{"compound": "Pb₇Se₂Te₅", "space_group": "No. 12", "method": "DFT-PBEsol", "cell length a [angstrom]": 14.89, "lattice parameter b [angstrom]": 4.487, "c lattice constant [angstrom]": 13.45, "mass density [g/cm3]": 8.342, "mean NN distance [angstrom]": 3.126, "lattice angle β of the conventional cell [degrees]": 95.92}
{"compound": "rhombohedral lanthanum gallate", "space_group": "No. 167", "system": "-1% [0001] uniaxial strain", "method": "DFT (r2SCAN)", "V/N [Å3/atom]": 11.8, "observed": "unstrained LaGaO3 (R-3c): volume 11.91 Å³/atom (diffraction)"}
{"compound": "BaCaMg", "space_group": "No. 107", "method": "HISS+SOC", "D(E) averaged from about 0.2 eV below to about 0.2 eV above EF [states/eV per atom]": 1.052, "Fermi velocity averaged over the Fermi surface [10⁵ m/s]": 2.975}
{"compound": "HfZrRh₆", "space_group": "No. 123", "method": "BLYP", "V/N [Å3/atom]": 16.2}
{"compound": "Zr2Al", "space_group": "I4/mcm", "method": "DFT (LDA)", "D(E) averaged from about 0.2 eV below to about 0.2 eV above EF [states/eV per atom]": 1.052}
{"compound": "vanadium phosphide", "space_group": "No. 109", "method": "PET-OMat-S (machine-learned potential)", "lowest q = 0 optical phonon frequency ν_opt (minus sign if imaginary) [cm-1]": 218.3}
{"compound": "Mg₅Se₂Te₃", "space_group": "No. 119", "method": "DFT (r2SCAN)", "V/N [Å3/atom]": 30.6}
{"compound": "K₂TlCl₃", "space_group": "No. 71", "system": "+1% biaxial strain parallel to (100)", "method": "hybrid DFT (HSE06)", "V/N [Å3/atom]": 33.2}
{"compound": "Rb₃LuBr₄Cl₂", "space_group": "No. 2", "method": "DFT (r2SCAN)", "remark": "doubtful", "harmonic average of the effective mass of holes over crystal directions [m0]": 5.326}
{"compound": "ScAu2Sn", "space_group": "P4/mmm", "method": "hybrid DFT (HSE06)", "elastic stiffness c13 [GPa]": 87.85, "elastic stiffness c33 [GPa]": 144.1, "elastic stiffness c44 [GPa]": 38.86, "νH": 0.354, "longitudinal acoustic velocity (polycrystalline average) [km/s]": 3.578, "polycrystalline transverse sound velocity [km/s]": 1.703}
{"compound": "Ga4NP2Sb", "space_group": "P3m1", "system": "-1% uniaxial strain along [1-100]", "method": "hybrid DFT (HSE06)", "D(E) averaged from about 0.2 eV below to about 0.2 eV above EF [states/eV per atom]": 0.068, "E_strain [meV/atom]": 0.470, "σ (uniaxial, tension positive) [GPa]": -0.949}
{"compound": "lead(II) oxide", "space_group": "No. 62", "system": "P = 3 GPa", "method": "DFT (LDA)", "theoretical smallest valence-to-conduction band gap at the same k-point [eV]": 1.527, "observed": "PbO (P4/nmm) at ambient pressure: smallest direct gap 2.84 eV (300 K, optical absorption)"}
{"compound": "Au₂In₃Sn", "space_group": "No. 115", "method": "DFT (r2SCAN)", "ρλ along the c-axis [10⁻¹⁶ Ω m²]": 14.65}
{"compound": "Rb₄ZnP₂", "space_group": "No. 166", "method": "DFT (r2SCAN)", "average electron effective mass [m0]": 0.29}
{"compound": "BaPdPt₂O₆", "space_group": "No. 65", "method": "GAM", "Debye temperature from elastic constants [K]": 338.3}
{"compound": "BaAgZn₂", "space_group": "No. 166", "method": "PET-OMAD-S (machine-learned potential)", "elastic stiffness c44 [GPa]": 8.35, "νH": 0.351, "longitudinal acoustic velocity (polycrystalline average) [km/s]": 3.045, "polycrystalline transverse sound velocity [km/s]": 1.458, "Debye temperature from elastic constants [K]": 167.9}
{"compound": "Sr₂RuGa", "space_group": "No. 160", "method": "r²SCAN+SOC", "D(E) averaged from about 0.2 eV below to about 0.2 eV above EF [states/eV per atom]": 0.813}
{"compound": "Cd₂Si₂P₃As", "space_group": "No. 5", "method": "vdW-DF3-opt2", "harmonic average of the effective mass of holes over crystal directions [m0]": 0.222}
{"compound": "LaFeGe₃", "space_group": "No. 107", "system": "-2.25% biaxial (001) strain at constant perpendicular cell length", "method": "r²SCAN+SOC", "D(E) averaged from about 0.2 eV below to about 0.2 eV above EF [states/eV per atom]": 0.453, "E_strain [meV/atom]": 15.38, "average in-plane stress (tensile positive) [GPa]": -6.207}
{"compound": "MoSnO₄", "space_group": "No. 198", "method": "DFT-PBEsol", "elastic stiffness c44 [GPa]": 15.61, "νH": 0.184, "longitudinal acoustic velocity (polycrystalline average) [km/s]": 2.903, "polycrystalline transverse sound velocity [km/s]": 1.806, "Debye temperature from elastic constants [K]": 235.0}
{"compound": "PbMg2S2Se", "space_group": "Cmc21", "method": "DD-r²SCANH", "theoretical Eg [eV]": 3.13}
{"compound": "Nb₂GaP", "space_group": "No. 166", "system": "same cell size and shape as Zr₂GaP", "method": "hybrid DFT (HSE06)", "theoretical Eg [eV]": 0.00}
{"compound": "NaBiTi2O6", "space_group": "Imm2", "method": "AM05", "harmonic average of the effective mass of holes over crystal directions [m0]": 1.389}
{"compound": "LiKMoO₄", "space_group": "No. 82", "system": "same cell size and shape as LiAgMoO₄", "method": "DFT-PBEsol", "remark": "without LO-TO splitting", "highest Γ-point phonon frequency [cm-1]": 942}
{"compound": "Bi₂SnTe", "space_group": "No. 122", "method": "DFT-PBEsol", "enthalpy of formation [eV atom⁻¹]": 0.24}
{"compound": "Nb₂CoNi₃Si₄", "space_group": "No. 21", "method": "rMS-RPBEl", "V/N [Å3/atom]": 12.8}
{"compound": "AgSn₂", "space_group": "No. 140", "method": "HSE12", "D(E) averaged from about 0.2 eV below to about 0.2 eV above EF [states/eV per atom]": 0.380}
{"compound": "AsSeCl", "space_group": "P3m1", "system": "-1.5% biaxial strain in the (0001) plane", "method": "HSE06+D3", "remark": "without LO-TO splitting", "highest Γ-point phonon frequency [cm-1]": 299}
{"compound": "Zn₂AgGa", "space_group": "No. 123", "method": "SCAN+rVV10", "V/N [Å3/atom]": 15.3}
{"compound": "Y₂AuPd", "space_group": "No. 225", "system": "same cell size and shape as Y₂RhPd", "method": "LDA+SOC", "D(E) averaged from about 0.2 eV below to about 0.2 eV above EF [states/eV per atom]": 0.713, "Fermi velocity averaged over the Fermi surface [10⁵ m/s]": 4.863}
{"compound": "beta-cristobalite aluminum phosphate", "space_group": "No. 216", "method": "BLYP", "lowest q = 0 optical phonon frequency ν_opt (minus sign if imaginary) [cm-1]": -76.48}
{"compound": "Ir₂Si₃", "space_group": "No. 164", "method": "OFR2", "enthalpy of formation [eV atom⁻¹]": -0.42}